First-principles data

At the PET-MAD-S 1.6 (machine-learned potential) level, YAl2 (Fd-3m) shows a lowest optical phonon at the zone centre (negative if imaginary) of 143.5 cm⁻¹. According to rigid-ion Morse (force field), Sn2GeSiO8 (Cmmm) (-2% uniaxial strain along [010]) has a volume of 10.2 Å³ per atom. According to PBEsol, tetragonal ordered Cd₀.₂Zn₀.₈Se (I-4m2) (+0.75% shear deformation between [110] and [001]) has a mean electron effective mass of 0.08 electron masses. At the vdW-DF-cx level, beta-quartz GeO₂ (P6₂22) shows a calculated band gap of 2.75 eV. In the lab, GeO2 (rutile, P42/mnm) shows a band gap of 4.6 eV (single crystal, spectroscopic ellipsometry). According to LDA, an isolated sheet of MoS₂ (biaxial strain ε_∥ = +1.2%) has a hole mass (harmonic mean over directions) of 2.482 m_e. According to LAK, Ba2BiTaO6 (P4/mmm) (on the lattice of Pb2BiTaO6) (remark: doubtful) has a density of states within about 0.2 eV of the Fermi level of 0.096 states/eV per atom. At the LDA (VWN) level, a sheet of SnO shows a mean electron effective mass of 0.91 electron masses. At the PBEsol level, monoclinic ordered Sn₀.₂₅Si₀.₇₅O₂ (C2/m) (remark: without LO-TO splitting) shows a highest zone-center phonon frequency of 869 cm⁻¹. At the PBE level, WC-type MoN (+3% biaxial strain in (0001), no Poisson relaxation) shows a density of states within about 0.2 eV of the Fermi level of 0.614 states/eV per atom, a mean Fermi velocity of 5.617 10⁵ m/s, an energy relative to the unstrained cell of 40.81 meV/atom and a mean in-plane stress, positive in tension of 19.63 GPa. According to PBE, LiBiO3 (R-3c) has a calculated band gap of 0.69 eV. In experiments on LiBiO3 (Pccn), the band gap is 1.63 eV. At the PET-OMat-S (machine-learned potential) level, Ti2Ga (P63/mmc) (at 5 GPa) shows a volume of 15.6 Å³ per atom. When Ti2Ga (P63/mmc) at ambient pressure is measured, the volume is 16.15 Å³/atom (diffraction). According to PET-OMAD-S (machine-learned potential), gray tin (Sn) (uniaxial strain ∥ [001]: -0.8%) has an energy relative to the unstrained cell of 0.254 meV/atom and a uniaxial stress, positive in tension of -0.283 GPa. According to PBE, tetragonal InTe (I4/mcm) has a volume of 33.6 Å³ per atom. Experimentally, InTe (Fm-3m) has a volume of 29.22 Å³/atom (diffraction). According to LDA, trigonal NiCu₉Al₂ (P-3m1) (at 2.5 gigapascals) has a density of states within about 0.4 eV of the Fermi level of 0.367 states/eV per atom. At the HSE06 level, wurtzite AlSb (P63mc) shows a calculated band gap of 1.58 eV. When AlSb (F-43m) is measured, the band gap is 1.62 eV (300 K). At the RPBE level, MgInAlO4 (R3m) (at 1.5 GPa) shows a mean electron effective mass of 0.32 electron masses. According to PBE, rutile SnO₂ (P4₂/mnm) ((110) biaxial strain, ε = +2.4%) (remark: without LO-TO splitting) has a highest zone-center phonon frequency of 674 cm⁻¹. Measurements on unstrained SnO2 (rutile, P42/mnm) find a highest zone-centre phonon of 776 cm⁻¹ (single crystal, B2g, Raman). At the PBE level, rhombohedral ScNbC₂ (R-3m) (remark: doubtful: it includes the strain energy of another functional's geometry) shows a formation energy of -0.69 eV per atom. At the MS2 level, orthorhombic Hf₃WO₈ (Amm2) (remark: doubtful) shows a density of states within about 0.4 eV of the Fermi level of 0.366 states/eV per atom. At the PBE level, Pt2Si3 (P63/mmc) (-0.8% biaxial strain in the (0001) plane) shows a lattice constant a of 3.907 Å, a lattice constant c of 12.15 Å, a density of 9.811 g/cm³, a mean distance to the nearest neighbour of 2.467 Å, a shortest distance from Si to its first shell of neighbours of 2.424 Å and a longest distance from Si to its first shell of neighbours of 2.637 Å. In the lab, Pt2Si3 (P63/mmc) shows a = 3.841, c = 11.924 Å (film, X-ray diffraction). According to LDA, cubic SnSi₂ (Fm-3m) (remark: doubtful: it includes the strain energy of another functional's geometry) has an energy relative to the Imm2 structure of 588.6 meV/atom. According to r2SCAN, Co3Pd2Ni2 (R3m) has a calculated band gap of 0.00 eV. At the PET-OMAD-S (machine-learned potential) level, orthorhombic TaSi₃C₃Sn (Pmm2) shows a volume of 14.4 Å³ per atom. According to revPBE, InGaSe3 (R3c) has a formation energy of -0.45 eV per atom.